In experiments on La2MoO6 (I41/acd), the optical gap is 3.65 eV (at an unstated temperature, by reflection spectroscopy, on a powder).
Q: What does r2SCAN+U give for La2MoO6 (No. 142)?
A: The calculated lowest direct bandgap is 3.20 eV.

Task: estimate the HSE06 hybrid DFT result for SrNd2O4 (No. 62) (remark: 4f levels left out).
Answer: calculated lowest direct bandgap 4.76 eV and calculated Eg^SOC 4.73 eV